{"formula": "TaAg3SSe3", "sg": "R3m, #160", "xc": "PET-OMat-S (machine-learned potential)", "mean atomic volume [Å³ per atom]": 30}
{"formula": "In4Pt3Pd", "sg": "Im-3m, #229", "case": "-0.75% uniaxial strain along [110]", "xc": "DFT-PBEsol", "mean atomic volume [Å³ per atom]": 17}
{"formula": "In6GaN7", "sg": "R3", "case": "-1.2% uniaxial strain along [1-100]", "xc": "DFT-PBEsol", "mean atomic volume [Å³ per atom]": 15}
{"formula": "RuNb8", "sg": "I4/mmm, #139", "case": "+1% uniaxial strain along [100]", "xc": "DFT-r2SCAN", "mean atomic volume [Å³ per atom]": 17}
{"formula": "Ru2Ni6Si3Ge", "sg": "Pm", "case": "+0.5% biaxial strain in the (100) plane", "xc": "PET-MAD-S 1.6 (machine-learned potential)", "mean atomic volume [Å³ per atom]": 12}
{"formula": "Sn2Pb3SSe4", "sg": "R3m, #160", "case": "-4.5% biaxial strain in the (0001) plane", "xc": "GAM", "mean atomic volume [Å³ per atom]": 32}
{"formula": "CrN", "sg": "I4/mmm, #139", "case": "-2% uniaxial strain along [100]", "experiment": "unstrained CrN (Fm-3m): volume 8.92 Å³/atom (diffraction)", "xc": "DFT-r2SCAN", "mean atomic volume [Å³ per atom]": 9}
{"formula": "Cr2Ta5", "sg": "R-3m, #166", "xc": "optPBE-vdW", "mean atomic volume [Å³ per atom]": 16}
{"formula": "Ni3MnS4", "sg": "P-43m, #215", "xc": "DFT (LDA)", "mean atomic volume [Å³ per atom]": 16}
{"formula": "CuPd2CaSrGe3", "sg": "P1, #1", "case": "+1% uniaxial strain along [001]", "xc": "DFT-HSE06", "mean atomic volume [Å³ per atom]": 21}
{"formula": "NaO2Cl", "sg": "Cmcm, #63", "xc": "SevenNet-0 (machine-learned potential)", "remark": "doubtful: it relaxed to a cell whose proportions differ from the given one's by over 8%", "mean atomic volume [Å³ per atom]": 18}
{"formula": "ZnMg2BN3", "sg": "I4/mmm, #139", "xc": "PET-OMAD-S (machine-learned potential)", "mean atomic volume [Å³ per atom]": 10}
{"formula": "TiW2S5Te", "sg": "Cm, #8", "case": "-0.5% biaxial strain in the (001) plane", "xc": "GFN1-xTB (tight binding)", "remark": "doubtful: it relaxed to a cell whose proportions differ from the given one's by over 8%", "mean atomic volume [Å³ per atom]": 17}
{"formula": "ordered LaPtSi0.5Ge1.5", "sg": "Amm2, #38", "case": "-1.5% uniaxial strain along [001]", "xc": "DFT-r2SCAN", "mean atomic volume [Å³ per atom]": 21}
{"formula": "AcKCl4", "sg": "R-3m, #166", "xc": "DFT-PBEsol", "mean atomic volume [Å³ per atom]": 31}
{"formula": "Hf6CdBi2", "sg": "P-62m", "xc": "r²SCAN+rVV10", "mean atomic volume [Å³ per atom]": 22}
{"formula": "Mn2CaO5", "sg": "Pmmn, #59", "case": "+3% uniaxial strain along [001]", "xc": "SevenNet-0 (machine-learned potential)", "mean atomic volume [Å³ per atom]": 11}
{"formula": "GaZnHf", "sg": "P63/mmc, #194", "xc": "r²SCAN+D3(BJ)", "mean atomic volume [Å³ per atom]": 16}
{"formula": "Al2NiRu", "sg": "P4/mmm, #123", "case": "+3% biaxial strain in the (100) plane", "xc": "DFT-PBEsol", "mean atomic volume [Å³ per atom]": 13}
{"formula": "cubic perovskite NbKO3", "experiment": "NbKO3 (P4mm): volume 12.98 Å³/atom (diffraction)", "xc": "DFT-PBEsol", "mean atomic volume [Å³ per atom]": 13}
{"formula": "Al6Mn2CeLa", "sg": "Fm-3m, #225", "xc": "DFT-PBEsol", "mean atomic volume [Å³ per atom]": 19}
{"formula": "AlInO3", "sg": "R3c, #161", "xc": "MACE-MPA-0 (machine-learned potential)", "mean atomic volume [Å³ per atom]": 11}
{"formula": "Ta5C3P2", "sg": "R-3m, #166", "xc": "PET-OMAD-S (machine-learned potential)", "mean atomic volume [Å³ per atom]": 13}
{"formula": "V4TaC5", "sg": "I4/m", "xc": "r²SCAN+SOC", "mean atomic volume [Å³ per atom]": 9}